Simulation summary

r2SCAN+rVV10//rev-vdW-DF2 predicts that CH₃Br* on Al/Sc-terminated Al₃Sc(111) (remark: the same calculation in rev-vdW-DF2 missed its lab check on binding energies) has a Gibbs adsorption energy within the harmonic approximation at 200 °C and 10 Pa of 0.41 eV, a Gibbs adsorption energy within the harmonic approximation at 300 °C and 10 Pa of 0.62 eV and a Gibbs adsorption energy within the harmonic approximation at 400 °C and 10 Pa of 0.83 eV.

dielectric-dependent range-separated hybrid r2SCAN gives Be-for-Sn substitution in a freestanding 1T-phase SnS₂ monolayer (remark: one charge is never the lowest in HSE06 (negative U); such values missed their lab check) an acceptor level (0/1-) above E_v of 2.91 eV, an acceptor level (0/1-) below E_c of 0.67 eV, a CTL (0/-1) w.r.t. vacuum of -5.11 eV, a double acceptor level (1-/2-) above E_v of 2.51 eV, a double acceptor level (1-/2-) below E_c of 1.08 eV and a CTL (-1/-2) w.r.t. vacuum of -5.52 eV.

RPBE-D3(0) on r2SCAN+rVV10 geometries predicts that one H2O molecule on free-standing monolayer 1H-WSe2 with two Se vacancies, one in each face and as close as they can be (remark: r2SCAN+rVV10 missed its lab check on the few such cases measured; one such state, which may not be the lowest) has an energy relative to the free gas (dissociated and chemisorbed) of -1.81 eV.

RPBE on r2SCAN+rVV10 geometries gives a shorted capacitor of wurtzite Al0.67Sc0.33N (0001) between Ti-ended TiN(111) electrodes (8 cation planes thick, ordered alloy with zigzag chains of the rarer cation, rock-salt TiN strained to fit the film, single domain, with 1/3 N added for each outermost cation at its top interface, polarized away from the top interface) (remark: not checked against measurements; the electrode is strained by up to 5.6%; an interface reacted; carriers spilled into the film in r2SCAN+rVV10, so barriers and fields reflect a pinned band edge, not the interface) an out-of-plane electric field E_z inside the film (negative if antiparallel to P) of 11.6 MV/cm.

r2SCAN+rVV10 gives MeCHO adsorbed on bare θ-TaN(0001), ending in Ta (molecular adsorption, coverage 1.12 nm⁻²) (remark: the surface is metastable, as it has a lower form) a shortest bond from adsorbate C to surface Ta of 2.27 Å, a shortest bond from adsorbate O to surface Ta of 2.11 Å, a shortest bond from adsorbate H to surface Ta of 2.00 Å, a largest change in C-O bond length on adsorption of 0.253 Å, a largest change in C-H bond length on adsorption of 0.047 Å and a largest Δd(C-C) on adsorption of 0.012 Å.

r2SCAN+rVV10 gives MeSO3H adsorbed on bare α-MoO3(010) (molecular adsorption, coverage 0.77 nm⁻²) (remark: not checked against measurements) an adsorption energy, negative when adsorption is favourable of -0.61 eV.

r2SCAN on r2SCAN+rVV10 geometries predicts that a surface O atom (bonded to 4 La; 3.4 Å below the adsorbate-free surface's top heavy atom) beside the adsorbed product of the step O-H* + MoO2Cl2 → O-MoO2Cl* + HCl on hydroxylated hexagonal La2O3(0001), with 10.0 OH per nm² (coverage 0.83 per nm²) (remark: one of several forms of this termination; the surface is metastable, as it has a lower form; the product may have lower forms) has a ground-state Bader charge of O of -1.39 e.

r2SCAN+rVV10 + harmonic transition-state theory on rescaled r2SCAN geometries and vibrations gives Bᵢ migration in Al3 Ti1 (space group I4/mmm) (transport along [001], the axis of lowest mobility) (remark: not checked against measurements) a log10 of the diffusion coefficient in m²/s at 100 °C of -32.6, a log10 of the diffusion coefficient in m²/s at 400 °C of -20.3, a log10 of the diffusion coefficient in m²/s at 800 °C of -14.7, a diffusion activation energy Q (from the slope of the Arrhenius plot at 400 °C) of 2.03 eV and a log₁₀ of the diffusivity prefactor in m²/s at 400 °C of -5.1.

rev-vdW-DF2 gives AlH(N(CH₃)₂)* → Al(N(CH₃)₂)* + H* on the Al/Co-terminated CoAl(110) surface an Al-H separation at the saddle point for the dissociating bond of 2.31 Å, an imaginary frequency of the transition state (magnitude, rigid slab) of 398 cm-1 and a Q_ads^TS (Bader, net) of 0.67 e.

GGA-PBEsol predicts that a TiO₂/HfO₂ superlattice (rutile phase, (001) stacking) (3 and 3 cation planes in turn, stress-free, space group Pm, the ideal rutile cell's axes a ≤ b, single domain at 0 K and fixed strain) (remark: the same calculation in r2SCAN+rVV10 missed its lab check; functionals give different space groups; the cell is polar, so this may be a frozen ferroelectric's response; undoped rutile TiO2 comes out much too soft) has a smallest eigenvalue of the static dielectric tensor of 47.8, an intermediate principal value of the static permittivity tensor of 69.6 and a static relative permittivity ε_r (maximum principal value) of 111.

r²SCAN gives Ir1 Si1 Y1 (space group Pnma) (lattice parameters b < a < c) a lattice parameter along the a axis of 6.855 Å, a lattice parameter b of 4.221 Å and a lattice parameter c of 7.427 Å. In the lab, it shows a = 6.788, b = 4.183, c = 7.464 Å (Guinier powder X-ray diffraction, on the paper's own axes).

rev-vdW-DF2 gives cyclo-C(CH₂CH₃)(O)CCHCHCH adsorbed on Ru(101̄5) (remark: this method missed its lab check) a ΔE_form with CH₄, H₂O and H₂ gases as the energy reference of 5.44 eV.